DFT results

rhombohedral BaCO₃ in R3m
functional: GGA-PBEsol
remark: without LO-TO splitting
top zone-centre optical mode: 1402 cm-1
experiment: BaCO3 (Pnma): highest zone-centre phonon 1520 cm⁻¹ (unpolarised Raman)

orthorhombic Ca₂OsO₄ in Cmce
functional: LDA
net spin moment: 0.00 μB per atom